Calculated properties

Within DFT (r2SCAN), the magnesium cadmium zinc selenide Mg2CdZnSe4 [#121] is found to have a lattice thermal conductivity along a at 300 K by the Boltzmann equation in r2SCAN of 8.12 W/(m K), a lattice thermal conductivity along b at 300 K by the Boltzmann equation in r2SCAN of 8.12 W/(m K), a lattice thermal conductivity along c at 300 K by the Boltzmann equation in r2SCAN of 6.60 W/(m K), a free path beyond which half of the heat is carried at 300 K by the Boltzmann equation in r2SCAN of 119.6 nm, a mean lattice thermal conductivity with one isotope of each element at 300 K by the Boltzmann equation in r2SCAN of 7.91 W/(m K) and a share of the heat-carrying phonons' scattering that is by four-phonon collisions at 300 K by the Boltzmann equation in r2SCAN of 15.6 %.
Within r2SCAN with the coupling to phonons, Hf8C3N2 [#12] is found to have a Sommerfeld coefficient γ in r2SCAN of 15.22 mJ/(mol K²).
Within DFT (r2SCAN), intermetallic Mg2Ag5Cd5 [#12] is found to have a bulk modulus of 76 GPa.
Within DFT (r2SCAN), MgTeO4 [#13] is found to have a calculated least direct gap of 2.65 eV.
Within DFT (r2SCAN), the (0001) face of rubidium copper selenide RbCu3Se2 [#164] is found to have a surface energy of 0.24 J/m².
Within DFT (r2SCAN), the tantalum boride Ta5B6 [#65] is found to have a bulk modulus of 306 GPa.
gray As [R-3m] was studied in r2SCAN+D4, where its volume equals 22.1 Å³ per atom. When it is measured, the volume is 21.53 Å³/atom (diffraction).
Within the Bethe-Salpeter equation for an X-ray absorption spectrum (on r2SCAN's bands), SbNS2F6 [#12] (remark: at one of F's 2 sites) is found to have a cross-section at the first peak of the F K edge by the Bethe-Salpeter equation of 1.72 Mb.
the ruthenium oxide RuO2 [#141] was studied in DFT (r2SCAN), where its net magnetic moment equals 0.00 μB per atom.
Within r2SCAN+rVV10, the lanthanum indium telluride La3InTe6 [#18] is found to have a static dielectric constant of 20.5.
CdInAsS [Pca21] was studied in r2SCANh, where its calculated least direct gap equals 1.32 eV, its calculated band gap with spin-orbit coupling equals 1.25 eV, its density equals 5.19 g/cm³ and its energy above competing phases equals 24 meV/atom.
the lithium nickel oxide Li3Ni5O10 [#1] was studied in r2SCAN+U, where its bulk modulus equals 110 GPa.
Within r2SCAN+rVV10, the magnesium beryllium tin arsenide MgBeSn2As4 [#82] is found to have a bulk modulus of 62 GPa.
Within DFT (r2SCAN), Sc7C2Cl10 [#12] is found to have a calculated band gap of 0.00 eV.
the gallium aluminum nitride Ga2AlN3 [#36] (temperature: 300, grain: 20, mass of: Al, mass: 69.7) was studied in Boltzmann equation in r2SCAN, with Al's mass set to 69.7, where its mean lattice thermal conductivity at 300 K by the Boltzmann equation in r2SCAN, with one element's mass changed equals 199.60 W/(m K), its lattice thermal conductivity in its best direction at 300 K by the Boltzmann equation in r2SCAN, with one element's mass changed equals 209.84 W/(m K), its lattice thermal conductivity in its worst direction at 300 K by the Boltzmann equation in r2SCAN, with one element's mass changed equals 185.97 W/(m K), its ratio of the best direction's lattice thermal conductivity to the worst's at 300 K by the Boltzmann equation in r2SCAN, with one element's mass changed equals 1.13, its mean lattice thermal conductivity with one isotope of each element at 300 K by the Boltzmann equation in r2SCAN, with one element's mass changed equals 239.19 W/(m K) and its mean width of the phonons, as a share of their frequency, at 300 K by the Boltzmann equation in r2SCAN, with one element's mass changed equals 0.21 %.
Within AMSET without the carriers' screening of phonons (r2SCAN's bands fitted to HSE06's, with spin-orbit coupling), Be2Ge2AsP3 [#5] is found to have a mobility of holes at 300 K by AMSET of 623 cm²/(V s), a Seebeck coefficient with 10¹⁹ holes per cm³ at 300 K by AMSET of 243 μV/K, a mobility of holes at 300 K by AMSET along the second-best axis of 575 cm²/(V s), a rate at which polar phonons scatter holes in the pure crystal at 300 K of 6.6 per ps, a share of polar phonons in the pure crystal's scattering of holes at 300 K of 86 % and a conductivity with 10¹⁹ holes per cm³ at 300 K by AMSET of 235 S/cm.